Simulation summary

platinum(IV) oxide (P-3m1), on the lattice of NiO2 by DD-PBE0 => calculated energy band gap 3.02 eV; vs experimental value: PtO2 (P-3m1): band gap 1.3 eV (film, optical)
Al2In2PAs3 (C2/m), +1.2% biaxial strain in the (001) plane by CHGNet 0.3.0 (machine-learned potential) => energy relative to the unstrained structure 2.168 meV/atom, mean in-plane stress σ∥ (positive = tensile) 1.289 GPa
Ti2NAs (P63/mmc) by r²SCAN => density 5.979 g/cc, mean nearest-neighbour distance 2.252 Å, a 3.195 Å, length of lattice vector c 11.60 Å, average of the 6 shortest interatomic distances from the As site 2.590 Å
YRuSi (yttrium ruthenium silicide) (P4/nmm) by r2SCAN+rVV10 => calculated energy band gap 0.00 eV
MoTiS3Se (P3m1) by GFN1-xTB (tight binding) (remark: doubtful: it relaxed to a cell whose proportions differ from the given one's by over 8%) => volume 18.1 Å3/atom
double perovskite Sr2AlTaO6 (Fm-3m), +3% biaxial strain in the (110) plane by r2SCANh => calculated energy band gap 4.72 eV
MgCd2Hg3Te6 (magnesium cadmium mercury telluride) (P3m1) by LDA (remark: doubtful: it includes the strain energy of another functional's geometry) => formation energy from the elements -0.29 eV/atom
intermetallic AgNi4Sn (F-43m), on the lattice of AgCu4Sn by TM => calculated energy band gap 0.00 eV
Nb8AsP7 (Cmm2) by r2SCAN+SOC => volume 16.2 Å3/atom
SiBiSe3 (R-3) by r2SCAN+rVV10 => me* 0.19 m₀
intermetallic Zr2TaMo3 (P2/m) by SevenNet-0 (machine-learned potential) => lowest zone-center optical phonon frequency (negative if imaginary) 54.66 1/cm
intermetallic LaYNiCu (Amm2) by HSE06 => calculated energy band gap 0.00 eV
AlScIn2N4 (aluminum scandium indium nitride) (I4/mmm), at 8 GPa by r²SCAN => volume 11.0 Å3/atom
GaIn5AsPSb4 (Cm) by HISS+SOC => volume 30.5 Å3/atom
Cu2Ca2PAs (P-6m2), -0.8% uniaxial strain along [1-100] by r²SCAN => a 4.064 Å, length of lattice vector c 7.937 Å, density 4.559 g/cc, mean nearest-neighbour distance 2.579 Å, shortest P nearest-neighbour distance 2.344 Å, longest P bond length in the first coordination shell 2.356 Å
CdZnSeTe (R3m) by PET-OMat-S (machine-learned potential) => volume 29.8 Å3/atom
manganese metasilicate (R-3), on the lattice of MnGeO3 by BLYP => net magnetic moment μ 0.00 μB per atom
L12-ordered Ni3Au, on the lattice of AuCu3 by PBEsol (remark: without LO-TO splitting) => ω_max(Γ) 221 1/cm
IrO2 (P42/mnm), +2% uniaxial strain along [110], other dimensions held by SCAN => density of states within about 0.2 eV of the Fermi energy 0.489 states/eV per atom
magnesium orthogermanate (Cmc21), on the lattice of Mg2SiO4 by r2SCAN+D3(BJ) => ⟨ε∞⟩ 3.311, direction-averaged n(0) 1.820; vs experimental value: unstrained Mg2GeO4 (spinel, Fd-3m): refractive index 1.768 (at 589 nm)
2H-YCuO2 (P63/mmc), +0.8% uniaxial strain along [0001] by PBEsol => static dielectric constant 11.1
Ba2RbSbO (P4/mmm) by LC-ωPBE => calculated energy band gap 4.89 eV
La2ZnNiSb2 (lanthanum zinc nickel antimonide) (P-6m2) by PBEsol => lowest zone-center optical phonon frequency (negative if imaginary) -72.76 1/cm
intermetallic La2ZnIn (Pmm2) by PET-MAD-S 1.6 (machine-learned potential) => B0 40 GPa
intermetallic BaCu2Al (R-3m), +1.5% uniaxial strain along [0001] by LDA (remark: without LO-TO splitting) => ω_max(Γ) 339 1/cm
Cu2MgGeTe3Se (Cm) by PBEsol => lowest zone-center optical phonon frequency (negative if imaginary) 43.46 1/cm
ZrHf4S9Te (P3m1) by HSE06+D3(BJ) => formation energy from the elements -1.78 eV/atom
YGeNO2 (Imma) by HSE06 => me* 0.70 m₀
ZrTi2CuN (zirconium titanium copper nitride) (P4/mmm) by r²SCAN => volume 14.6 Å3/atom
rock-salt indium(III) phosphide, -2.25% uniaxial strain along [111] by LDA => lowest zone-center optical phonon frequency (negative if imaginary) 178.4 1/cm
CsCuSi2 (cesium copper silicide) (P42/mmc) by HSE06 => volume 50.3 Å3/atom
LuAl (Pm-3m), +1.6% uniaxial strain along [001] by optB86b-vdW => density of states within about 0.2 eV of the Fermi energy 0.414 states/eV per atom, mean Fermi velocity ⟨vF⟩ 6.355 10⁵ m/s, energy relative to the unstrained structure 0.343 meV/atom, uniaxial stress σ (positive in tension) 0.445 GPa